Simulation summary

With r2SCAN meta-GGA, we obtain for CsRb2K2ReO6 (space group C2/m) an average volume per atom of 18.4 Å³/atom. With r2SCAN+U, we obtain for KCu2H3S2O10 (space group C2/m) an average volume per atom of 10.6 Å³/atom. Calculations on NbPdCu (space group P-6m2) with r2SCAN meta-GGA yield an average volume per atom of 14.7 Å³/atom. With r2SCAN+rVV10, we obtain for C6H8FeN4O3 (space group P-1) an average volume per atom of 9.9 Å³/atom. In experiments on C6H8FeN4O3 (P-1), the volume is 10.95 Å³/atom (110 K, diffraction). With r2SCAN meta-GGA, we obtain for Y4Rh2Ag (space group R-3m) an average volume per atom of 23.5 Å³/atom. Calculations on Ba3Ag3In8 (space group C2/m) with r2SCAN meta-GGA yield an average volume per atom of 27.8 Å³/atom. With r2SCAN meta-GGA, we obtain for Ti2NiSb (space group P21/m) an average volume per atom of 17.0 Å³/atom. Calculations on eta-Mo3Fe3N (space group Fd-3m) with r2SCAN meta-GGA yield an average volume per atom of 12.4 Å³/atom. With r2SCAN+U, we obtain for MgMn4O8 (space group P-1) an average volume per atom of 11.1 Å³/atom. Calculations on SrY2PdO6 (space group P21/c) with r2SCAN meta-GGA yield an average volume per atom of 13.7 Å³/atom. With r2SCAN meta-GGA, we obtain for DyNiAl2 (space group Cmcm) an average volume per atom of 17.6 Å³/atom. Calculations on K4FeO4 (space group P-1) with r2SCAN+U yield an average volume per atom of 18.3 Å³/atom. With r2SCAN meta-GGA, we obtain for Gd3Pt4 (space group R-3) an average volume per atom of 21.0 Å³/atom. Calculations on SrAg4Zn2 (space group I4/mmm) with r2SCAN meta-GGA yield an average volume per atom of 19.2 Å³/atom. With r2SCAN meta-GGA, we obtain for Ta2Fe (space group I4/mmm) an average volume per atom of 15.8 Å³/atom. With r2SCAN meta-GGA, we obtain for Y2Pd6P (space group Fm-3m) an average volume per atom of 17.5 Å³/atom. Calculations on HoNiSb (space group F-43m) with r2SCAN meta-GGA yield an average volume per atom of 20.7 Å³/atom. Measurements on it find a volume of 20.46 Å³/atom (diffraction). Calculations on HfTiPd4Al2 (space group P-6m2) with r2SCAN meta-GGA yield an average volume per atom of 16.3 Å³/atom. With r2SCAN meta-GGA, we obtain for Mg4Al3 (space group P63/m) an average volume per atom of 19.4 Å³/atom. With r2SCAN+rVV10, we obtain for RbBiZnSe3 (space group P21/m) an average volume per atom of 30.7 Å³/atom. Calculations on sodium trichloride (NaCl3) (space group Pnma) with r2SCAN meta-GGA yield an average volume per atom of 23.9 Å³/atom. Calculations on Bi2O2(BO3) (space group Cmc21) with r2SCAN meta-GGA yield an average volume per atom of 12.8 Å³/atom. Calculations on CrFe5 (space group C2/m) with r2SCAN meta-GGA yield an average volume per atom of 11.8 Å³/atom. With r2SCAN meta-GGA, we obtain for Ca3Cu2O4F2 (space group I4/mmm) an average volume per atom of 12.3 Å³/atom. With r2SCAN+rVV10, we obtain for Cs2Cd3Te4 (space group Ibam) an average volume per atom of 37.9 Å³/atom. As measured, it has a volume of 37.08 Å³/atom (diffraction). Calculations on Rb2MgPu2Se6 (space group C2/m) with r2SCAN+rVV10 yield an average volume per atom of 31.8 Å³/atom. Calculations on Ba2Au6GaAl (space group C2/m) with r2SCAN meta-GGA yield an average volume per atom of 24.6 Å³/atom. Calculations on Sr2CuAg (space group Amm2) with r2SCAN meta-GGA yield an average volume per atom of 30.0 Å³/atom. Calculations on Ag2Se2O7 (space group P-1) with r2SCAN meta-GGA yield an average volume per atom of 14.3 Å³/atom. Calculations on V12Sn3Bi (space group Pmmm) with r2SCAN meta-GGA yield an average volume per atom of 15.4 Å³/atom. Calculations on VNi3Ga2 (space group P4/mmm) with r2SCAN meta-GGA yield an average volume per atom of 12.0 Å³/atom. Calculations on C9H10AgNO2 (space group P21) with r2SCAN+rVV10 yield an average volume per atom of 9.2 Å³/atom. In experiments on it, the volume is 9.79 Å³/atom (292 K, diffraction).